Within r²SCAN, In4AsSb3 (Pmm2) (remark: without LO-TO splitting) is found to have a highest phonon wavenumber at q = 0 (without LO–TO splitting) of 203 cm^-1.

Within r²SCAN, Ba2ZrSnO6 (Fm-3m) (1.5 GPa) (remark: without LO-TO splitting) is found to have a highest phonon wavenumber at q = 0 (without LO–TO splitting) of 787 cm^-1.

Within r²SCAN, Cr2AlB (P63/mmc) (-1.6% uniaxial strain along [11-20]) (remark: without LO-TO splitting) is found to have a highest phonon wavenumber at q = 0 (without LO–TO splitting) of 729 cm^-1.

BaAu2Si (Pmmn) was studied in GGA-PBEsol (remark: without LO-TO splitting), where its highest phonon wavenumber at q = 0 (without LO–TO splitting) equals 274 cm^-1.

Y4PAsBi2 (P2/m) (cell parameters taken from Sc4PAsBi2) was studied in GGA-PBEsol (remark: without LO-TO splitting), where its highest phonon wavenumber at q = 0 (without LO–TO splitting) equals 332 cm^-1.

Within optPBE-vdW, TeSe2 (C2) (remark: doubtful: it relaxed to a cell whose proportions differ from the given one's by over 8%; without LO-TO splitting) is found to have a highest phonon wavenumber at q = 0 (without LO–TO splitting) of 173 cm^-1.

Within SevenNet-l3i5 (machine-learned potential), SrCo2P2 (P3221) (cell parameters taken from SrIr2P2) (remark: without LO-TO splitting) is found to have a highest phonon wavenumber at q = 0 (without LO–TO splitting) of 291 cm^-1.

Within GGA-PBEsol, Ta4NiCo (I422) (remark: without LO-TO splitting) is found to have a highest phonon wavenumber at q = 0 (without LO–TO splitting) of 339 cm^-1.

When SO2 (Aea2) is measured, the highest zone-centre phonon is 1322 cm⁻¹ (infrared absorption). sulfur(IV) oxide (SO2) (Pmc21) was studied in PET-MAD-S 1.6+D3(BJ) (machine-learned potential) (remark: without LO-TO splitting), where its highest phonon wavenumber at q = 0 (without LO–TO splitting) equals 1228 cm^-1.

Within MACE-MPA-0 (machine-learned potential), WHfVO6 (P2) (remark: doubtful: it relaxed to a cell whose proportions differ from the given one's by over 8%; without LO-TO splitting) is found to have a highest phonon wavenumber at q = 0 (without LO–TO splitting) of 943 cm^-1.

Within r²SCAN, Rb2AsOF5 (I4mm) (+0.5% (110) biaxial strain) (remark: without LO-TO splitting) is found to have a highest phonon wavenumber at q = 0 (without LO–TO splitting) of 873 cm^-1.

TlVOBr3Cl (P1) was studied in DFT-LDA (remark: without LO-TO splitting), where its highest phonon wavenumber at q = 0 (without LO–TO splitting) equals 815 cm^-1.

Within GGA-PBEsol, MgHgSe2 (I-42d) (uniaxial [001] strain of -2%) (remark: without LO-TO splitting) is found to have a highest phonon wavenumber at q = 0 (without LO–TO splitting) of 281 cm^-1.

Within GGA-PBEsol, Mg2CdHgZnS5 (Cm) (remark: without LO-TO splitting) is found to have a highest phonon wavenumber at q = 0 (without LO–TO splitting) of 352 cm^-1.

Within GGA-PBEsol, MoGeO2 (C2/m) (-2% (010) biaxial strain) (remark: without LO-TO splitting) is found to have a highest phonon wavenumber at q = 0 (without LO–TO splitting) of 612 cm^-1.

Na3InI2Cl4 (P-1) was studied in r²SCAN (remark: without LO-TO splitting), where its highest phonon wavenumber at q = 0 (without LO–TO splitting) equals 232 cm^-1.

RbCsPtF6 (P312) was studied in GGA-PBEsol (remark: without LO-TO splitting), where its highest phonon wavenumber at q = 0 (without LO–TO splitting) equals 567 cm^-1.

Within MACE-MPA-0 (machine-learned potential), TiRu2RhAl2 (Cmmm) (remark: without LO-TO splitting) is found to have a highest phonon wavenumber at q = 0 (without LO–TO splitting) of 315 cm^-1.

When unstrained Cu2ZnSnSe4 (I-4) is measured, the highest zone-centre phonon is 236 cm⁻¹ (powder, Raman). stannite-type copper zinc tin selenide (under uniaxial strain of -2.4% in the [110] direction, other dimensions fixed) was studied in GGA-PBEsol (remark: without LO-TO splitting), where its highest phonon wavenumber at q = 0 (without LO–TO splitting) equals 233 cm^-1.

Within MACE-MPA-0 (machine-learned potential), Si6GeC5 (P31m) (+4.5% shear strain between [1-100] and [0001]) (remark: without LO-TO splitting) is found to have a highest phonon wavenumber at q = 0 (without LO–TO splitting) of 709 cm^-1.

HfTe2 (P-3m1) (at 1 GPa) was studied in r²SCAN+D3(BJ) (remark: without LO-TO splitting), where its highest phonon wavenumber at q = 0 (without LO–TO splitting) equals 186 cm^-1.

VRh3 (Pm-3m) (-2.4% uniaxial strain along [001]) was studied in HISS (remark: without LO-TO splitting), where its highest phonon wavenumber at q = 0 (without LO–TO splitting) equals 274 cm^-1.

Within GGA-PBEsol, SrCu4P2 (R-3m) (remark: without LO-TO splitting) is found to have a highest phonon wavenumber at q = 0 (without LO–TO splitting) of 298 cm^-1.

Sr3Se2Te (P-3m1) was studied in DFT-LDA (remark: without LO-TO splitting), where its highest phonon wavenumber at q = 0 (without LO–TO splitting) equals 180 cm^-1.

In experiments on LiO (P63/mmc), the highest zone-centre phonon is 790 cm⁻¹ (powder, Raman). Within GGA-PBEsol, LiO (P-6m2) (remark: without LO-TO splitting) is found to have a highest phonon wavenumber at q = 0 (without LO–TO splitting) of 836 cm^-1.

As measured, unstrained SnO2 (rutile, P42/mnm) has a highest zone-centre phonon of 776 cm⁻¹ (B2g Raman). rutile stannic oxide (P42/mnm) (+3.6% shear deformation between [001] and [110]) was studied in HISS (remark: without LO-TO splitting), where its highest phonon wavenumber at q = 0 (without LO–TO splitting) equals 815 cm^-1.

MgCd5Te6 (C222) (+3% shear deformation between [010] and [001]) was studied in r²SCAN (remark: without LO-TO splitting), where its highest phonon wavenumber at q = 0 (without LO–TO splitting) equals 248 cm^-1.

Within r²SCAN, NbAl2 (P6/mmm) (remark: without LO-TO splitting) is found to have a highest phonon wavenumber at q = 0 (without LO–TO splitting) of 394 cm^-1.

Within PET-OMAD-S (machine-learned potential), Ag2HgGeSSe3 (Cm) (-0.5% (001) biaxial strain) (remark: without LO-TO splitting) is found to have a highest phonon wavenumber at q = 0 (without LO–TO splitting) of 339 cm^-1.

Within GGA-PBEsol, RbMgSbCl6 (P312) (remark: without LO-TO splitting) is found to have a highest phonon wavenumber at q = 0 (without LO–TO splitting) of 294 cm^-1.

Within vdW-DF3-opt1, Ag3Pd (Pm-3m) (remark: without LO-TO splitting) is found to have a highest phonon wavenumber at q = 0 (without LO–TO splitting) of 188 cm^-1.

CaZrSi2O7 (C2) was studied in r²SCAN (remark: without LO-TO splitting), where its highest phonon wavenumber at q = 0 (without LO–TO splitting) equals 1039 cm^-1.